PrRu4P12 (Im-3) was studied in LAK, where its unit-cell parameter a equals 8.136 angstrom. In experiments on it, a = 8.052 Å (filled skutterudite).

Within DFT-r2SCAN, 2H-molybdenum diselenide is found to have a formation energy of -0.75 eV per atom. When it is measured, the formation enthalpy is -234.4 kJ/mol (298 K, fluorine combustion calorimetry).

Within r2SCAN+D4, strontium lithium nitridoaluminate (P1̄) is found to have an atomic volume of 11.4 Å³ per atom.

KCN (Pmmn) was studied in DFT-r2SCAN, where its cohesive energy equals 4.79 eV per atom.

γ-silicon nitride was studied in DFT-r2SCAN, where its longitudinal acoustic velocity (vL) equals 13.0 km/s, its S-wave velocity VS equals 8.24 km/s and its Debye temperature θD equals 1322 K. Measurements on Si3N4 (Fd-3m) find a longitudinal speed of sound of 12.55 km/s (cubic spinel (gamma), ceramic, Brillouin scattering) and a transverse speed of sound of 7.84 km/s (cubic spinel (gamma), ceramic, Brillouin scattering). Measurements on Si3N4 (phase not stated) find a Debye temperature of 1150 K.

iron(II) aluminate spinel was studied in r2SCAN0, where its elastic stiffness constant C33 equals 289 GPa, its elastic stiffness constant C44 equals 131 GPa and its elastic stiffness constant C66 equals 131 GPa. When it is measured, the C44 is 133.5 GPa (single crystal, MHz ultrasonics).

helvite (Be₃Mn₄Si₃O₁₂S) was studied in PBE0, where its computed minimum vertical gap between the valence and conduction bands equals 5.51 eV.

Within DFT-PBE, Ba₃Bi₂TeO₉ (P3̄c1) is found to have a formation energy of -1.91 eV per atom.

α-magnesium metal was studied in rVV10, where its G (polycrystalline average) equals 18.3 GPa, its E_iso equals 47.3 GPa, its isotropic transverse contraction ratio equals 0.289, its elastic stiffness constant C11 equals 63.2 GPa, its elastic stiffness constant C12 equals 30.1 GPa and its elastic stiffness constant C13 equals 20.7 GPa. In experiments on Mg (P63/mmc), the shear modulus is 17.4 GPa (hcp), the Young's modulus is 44.7 GPa (hexagonal, 298 K), the Poisson's ratio is 0.28 (hcp), the C11 is 58.5 GPa (hexagonal, single crystal, 293 K, isothermal), the C12 is 25.7 GPa (single crystal) and the C13 is 21.8 GPa (hcp).

rock-salt AgCl (Fm-3m) was studied in RPBE, where its elastic stiffness constant C33 equals 31.8 GPa, its elastic stiffness constant C44 equals 7.2 GPa and its elastic stiffness constant C66 equals 7.2 GPa. In experiments on AgCl (Fm-3m), the C44 is 6.25 GPa (single crystal, 293 K, ultrasonic).

Within G₀W₀@r2SCAN, plus r2SCAN's shift by spin-orbit coupling, Cd2SnO4 (Pbam) (on the r2SCAN structure) is found to have a computed band gap of 2.15 eV.

calcite-type zinc carbonate was studied in MS2, where its unit-cell parameter a equals 4.643 angstrom and its lattice parameter c equals 14.938 angstrom. Experiment gives it a = 4.653 Å (smithsonite).

chalcocyanite (copper sulphate) was studied in SCAN, where its computed band gap equals 1.46 eV.

ilmenite ferrous titanate was studied in HSEsol, where its elastic stiffness constant C33 equals 268 GPa, its elastic stiffness constant C44 equals 56.9 GPa and its elastic stiffness constant C66 equals 77.8 GPa.

Within LAK, CaTi2O4-type magnesium chromite is found to have an elastic stiffness constant C33 of 381 GPa, an elastic stiffness constant C44 of 136 GPa and an elastic stiffness constant C66 of 103 GPa.

Within HSE06+D3, bismuth niobate (Pnna) (remark: of the electrons alone, at long wavelengths) is found to have an index of refraction of 2.29 and a birefringence δ of 0.0767.

rutile-type ferrous fluoride was studied in r2SCAN+D4, where its G (polycrystalline average) equals 34.9 GPa, its E_iso equals 94.9 GPa, its isotropic transverse contraction ratio equals 0.361, its elastic stiffness constant C11 equals 128 GPa, its elastic stiffness constant C12 equals 102 GPa and its elastic stiffness constant C13 equals 97.2 GPa. Experimentally, it has a C11 of 121.1 GPa (298 K), a C12 of 98.7 GPa (at 1.5 K) and a C13 of 93.04 GPa (1.5 K).

Within r2SCANh, InPS₄ (I4̄) (on the r2SCAN structure) is found to have a computed minimum vertical gap between the valence and conduction bands of 3.58 eV. When it is measured, the band gap is 3.44 eV.

KLuW (C2/c) was studied in r2SCAN+rVV10, corrected for spin-orbit coupling, where its formation energy equals -2.79 eV per atom.

arsenic(III) iodide (R3̄) was studied in DFT (LDA) (remark: it relaxed far from the starting structure), where its unit-cell parameter a equals 6.971 angstrom and its lattice parameter c equals 19.449 angstrom. In experiments on AsI3 (R-3), a = 7.187 Å (BiI3 type).

Sr₃Cr₂O₈ (R3̄m) was studied in DFT (LDA), where its unit-cell parameter a equals 5.422 angstrom and its lattice parameter c equals 19.898 angstrom. Experiment gives Sr3Cr2O8 (R-3m) a = 5.572, c = 20.172 Å (trigonal R-3m, 300 K, powder XRD).

TiMn₂ Laves phase was studied in DFT-PBEsol, where its atomic volume equals 12.2 Å³ per atom. As measured, TiMn2 (P63/mmc) has a volume of 13.38 Å³/atom (diffraction).

sodium beta-alumina (NaAl₁₁O₁₇) was studied in PBE+D3, where its elastic stiffness constant C33 equals 255 GPa, its elastic stiffness constant C44 equals 36.8 GPa and its elastic stiffness constant C66 equals 97.9 GPa. Experimentally, it has a C33 of 245 GPa (beta alumina, single crystal, inelastic neutron scattering), a C44 of 45 GPa (beta alumina, single crystal, optical interferometry) and a C66 of 108 GPa (beta alumina, single crystal, optical interferometry).

Within r2SCAN+D3, catangasite (P321) is found to have a computed minimum vertical gap between the valence and conduction bands of 4.88 eV.

Within DFT (LDA), Li₂SO₄·H₂O (P2₁) is found to have a static dielectric constant of 5.1. When it is measured, the static permittivity is 6.5 (298 K, component eps33).

Fe₂VSn (Fm3̄m) was studied in vdW-DF-cx, where its unit-cell parameter a equals 5.939 angstrom. In experiments on it, a = 5.959 Å (diffraction).

ytterbium hexaboride (Pm3̄m) was studied in r2SCAN+rVV10, where its atomic volume equals 9.9 Å³ per atom.

Within BLYP, silver orthoperiodate (R3̄c) is found to have an atomic volume of 15.2 Å³ per atom. When it is measured, the volume is 13.63 Å³/atom (diffraction).

Within LAK, wurtzite MgTe (P63mc) is found to have an atomic volume of 34.7 Å³ per atom. As measured, it has a volume of 32.42 Å³/atom (diffraction).

Magnéli phase V₅O₉ was studied in r2SCAN+rVV10, where its net magnetic moment μ equals 0.50 Bohr magnetons per atom.

skutterudite iridium triarsenide was studied in HSE06+D3, where its G (polycrystalline average) equals 106 GPa, its E_iso equals 263 GPa, its isotropic transverse contraction ratio equals 0.236, its elastic stiffness constant C11 equals 320 GPa, its elastic stiffness constant C12 equals 88.8 GPa and its elastic stiffness constant C13 equals 88.8 GPa.

kesterite CZGSe was studied in revPBE+D3, where its formation energy equals -0.26 eV per atom.